Computed values

Formula	Space group	System	experiment	Functional	Remark	Result
CdMnSeTe	I-4m2	on the lattice of CdZnSeTe	-	DFT (PBE)	-	magnetic moment per atom 1.25 μB per atom
Hg2Zn2S3Se	P3m1	-	-	MACE-MPA-0 (machine-learned potential)	-	mean atomic volume 24.4 Å³ per atom
tetragonal BaTiO3	P4mm	-	smallest direct gap 3.13 eV (tetragonal, single crystal, 298 K, from k^2 extrapolation, optical absorption edge)	hybrid DFT (HSE06)	-	calculated minimum direct band gap 3.761 eV
HfTiS4	I-4m2	+1.5% biaxial strain in the (100) plane	-	DFT (r2SCAN)	-	unit-cell parameter c 10.91 Å; mass density 4.390 g cm⁻³; avg. NN distance rNN 2.435 Å; shortest S–X distance (X in the first shell) 2.386 Å; maximum distance from S to its first-shell neighbors 2.531 Å; out-of-plane strain normal to (100) -0.674 %
Sn2SSe3	-	isolated sheet, on the lattice of Mo2SSe3	-	DFT (r2SCAN)	-	calculated bandgap energy 0.00 eV
ScH2F	P4/mmm	-	-	SCAN	-	formation enthalpy -1.60 eV/atom
KTl2AsO4	I-42m	-	-	DFT (r2SCAN)	-	electron band mass 0.51 m_e
FeAu7	I4/mmm	+2% uniaxial strain along [110]	-	DFT-LDA	-	DOS within ~0.4 eV of EF 0.739 states/eV per atom; highest spin magnetic moment among all atomic sites 2.923 μ_B
Ti4AlN3 MAX phase	-	-1.6% biaxial strain in the (0001) plane	-	CHGNet 0.3.0 (machine-learned potential)	-	total energy per atom referenced to zero strain 4.416 meV/atom; mean in-plane stress (negative in compression) -4.041 GPa
CrMoB4	P-6m2	-	-	PET-OMat-S (machine-learned potential)	without LO-TO splitting	top zone-centre optical mode 966 cm^-1
ScYO3	Cm	-	ScYO3 (amorphous): static permittivity 17 (film)	DFT (r2SCAN)	-	static εr 34.7
Ag2CoF5	C2/c	-	-	PBE+U	-	mean atomic volume 14.2 Å³ per atom
GaB4As5	Imm2	at 0.5 GPa	-	DFT (PBEsol)	-	calculated bandgap energy 0.29 eV
Cr2AlNbS6	R3	-	-	DFT (PBE)	-	DOS within ~0.2 eV of EF 0.301 states/eV per atom; spin polarization near the Fermi level -72.59 %; highest spin magnetic moment among all atomic sites 2.617 μ_B
Ga4P3Bi	P-4m2	-	-	revPBE	doubtful: it includes the strain energy of another functional's geometry	formation enthalpy -0.24 eV/atom
MgZnF4	Cmmm	-	-	DFT-LDA	-	a 6.475 Å; cell length b 6.506 Å; unit-cell parameter c 3.048 Å; mass density 4.285 g cm⁻³; avg. NN distance rNN 1.965 Å; shortest Mg–X distance (X in the first shell) 1.953 Å
SnSi2Ge3	Imm2	-2.4% biaxial strain in the (001) plane	-	GFN1-xTB (tight binding)	-	total energy per atom referenced to zero strain 9.416 meV/atom; mean in-plane stress (negative in compression) -2.643 GPa
Ba2FeVO6	Pmm2	-4.5% biaxial strain in the (100) plane	-	DFT (PBEsol)	-	DOS within ~0.2 eV of EF 0.267 states/eV per atom; spin polarization near the Fermi level -32.66 %; highest spin magnetic moment among all atomic sites 2.610 μ_B; mean in-plane stress (negative in compression) -8.073 GPa
KYCdN2	P-4m2	-	-	TPSS	-	calculated bandgap energy 0.30 eV
CoFe3	P4/mmm	+0.75% biaxial strain in the (001) plane	-	MACE-MPA-0 (machine-learned potential)	-	mean atomic volume 11.8 Å³ per atom
Sn2SSe	R-3m	-	-	CHGNet 0.3.0 (machine-learned potential)	-	mean atomic volume 26.4 Å³ per atom
AlYO3	P3m1	at 4 GPa	-	GW (G0W0@PBE)	-	calculated bandgap energy 4.69 eV
Sc2InN3	Immm	-3.6% uniaxial strain along [100]	-	hybrid DFT (HSE06)	-	calculated bandgap energy 2.07 eV
C	R-3m	-1.2% biaxial strain in the (0001) plane	unstrained C (diamond, Fd-3m): band gap 5.4 eV (300 K)	GFN1-xTB (tight binding)	-	calculated bandgap energy 0.00 eV
In4AlGaSe3S3	Cm	-2% biaxial strain in the (001) plane	-	PBE+D3(BJ)	-	maximum distance from Se to its first-shell neighbors 2.701 Å; out-of-plane strain normal to (001) 4.516 %
In2AlP3	I-4m2	on the lattice of In2AlAs3	-	PW91	-	calculated bandgap energy 0.46 eV
CaH4ZnO4	-	isolated sheet	-	rev-vdW-DF2	doubtful	hole effective mass mh* harmonically averaged over directions 1.259 m_e
GeSiCSn	Cm	-	-	PET-OMat-S (machine-learned potential)	-	mean atomic volume 19.4 Å³ per atom
B20 CoGe	P213	-	band gap 0 eV (metallic, no gap)	vdW-DF	-	calculated bandgap energy 0.00 eV
Li2Mg2NP	R3m	-	-	SevenNet-0 (machine-learned potential)	-	bulk modulus B 81 GPa
YAl3InN5	Imm2	-	-	WC	doubtful: it includes the strain energy of another functional's geometry	formation enthalpy -0.95 eV/atom
HfZrN2	P-6m2	+0.8% biaxial strain in the (0001) plane	-	DFT-LDA	-	DOS within ~0.2 eV of EF 0.247 states/eV per atom; total energy per atom referenced to zero strain 2.645 meV/atom; mean in-plane stress (negative in compression) 5.072 GPa